Computed values

ScTi7Ta8C16 (P-1, #2) by r2SCAN, from the elastic constants -> longitudinal elastic wave velocity of the polycrystalline aggregate 7.75 km s⁻¹, shear-wave speed in the polycrystal 4.76 km s⁻¹, θ_D from the elastic constants C_ij 708 K
Rb2CN2 (C2/m) by DFT (r2SCAN) -> crystal density 3.39 g/cm³, energy above the convex hull of competing phases -286 meV per atom, crystal binding energy relative to isolated atoms 4.30 eV/atom
Ga2ZrCl6 (P2_1/c, #14) by hybrid DFT (HSE06) -> calculated E_gap 3.41 eV
orthorhombic SiAs2 by vdW-DF-cx -> V/N 22.4 Å³/atom [experiment: SiAs2 (Pa-3): volume = 18.21 Å³/atom (diffraction)]
NdGaTe2 (Pmc2_1, #26), (0 1 0) slab by r2SCAN+rVV10 -> work function φ 4.12 eV
CdPdAs4O12 (P-31m, #162), (10-12) slab by DFT (r2SCAN) -> specific surface energy 0.95 J/m²
Cs2Mg3SnP4 (Cm, #8) by the study of doping limits (r2SCAN, against HSE06's band edges) -> n-type doping limit below the conduction band minimum -0.47 eV, p-type Fermi level limit above E_v 0.61 eV
Zn2AuGaO4 (I-42m, #121), (1 0 1) slab by DFT (r2SCAN) -> specific surface energy 0.70 J/m²
Ta2W2O11 (R-3m, #166) by r2SCAN+rVV10 -> crystal density 6.55 g/cm³, energy above the convex hull of competing phases 58 meV per atom, crystal binding energy relative to isolated atoms 6.97 eV/atom
orthorhombic BeSiN2 (Pna21) by hybrid DFT (HSE06) -> hole Fermi surface complexity factor (HSE06) 1.6, smallest principal hole effective mass (HSE06) 0.90 mₑ, HSE06-calculated hole mass m_h along the highest-mass direction 2.53 mₑ, min[E_VB1(k) − E_VB2(k)] for the top two valence bands near the VBM (HSE06) 0.01 eV, assured hole Fermi surface complexity factor (HSE06) 1.6, assured HSE06 hole DOS effective mass 2.14 mₑ
RbCd2Cl5 (Cmcm, #63) by r2SCAN+rVV10 -> heat of formation -1.65 eV/atom
L12 NbRu3, (1 1 1) slab by RPBE -> RPBE E_ad(CO) -1.781 eV